DFT results

r²SCAN gives Rh₃InSnSe₂ (R3̄m) an energy relative to competing phases of -2 meV per atom and a cohesive energy of the solid of 4.39 eV per atom. HSE06 with spin-orbit coupling predicts that orthorhombic lanthanum tantalate has a fraction of the CBM spin texture along a single axis (HSE06) of 70 %, a conduction-band-edge spin splitting calculated with HSE06 of 46 meV, a Rashba parameter at the conduction band minimum (HSE06) of 0.46 eV Å and an overall single-axis fraction of the CBM spin texture (HSE06) of 70 %. r²SCAN+rVV10 gives Rb2RhCl4F (P4/mmm) a magnetic moment per atom of 0.00 Bohr magnetons per atom. r²SCAN gives Ho₂MgGe₂ (P4/mbm) a ΔH_f of -0.88 eV per atom. r²SCAN gives Zr3Ir (I-42m) an electron velocity at the Fermi level of 1.83 10⁵ m/s. r²SCAN+rVV10 predicts that arsenous acid (H₃AsO₃) (R3) has a ΔH_f of -1.13 eV per atom. r²SCAN predicts that KAu₅P₂ (R3m) has a magnetic moment per atom of 0.00 Bohr magnetons per atom. Experimentally, NaBiF6 (R-3) has a volume of 16.36 Å³/atom (diffraction). r²SCAN+rVV10 predicts that sodium hexafluorobismuthate (NaBiF₆) (R3̄) has a V/N of 14.7 A^3/atom.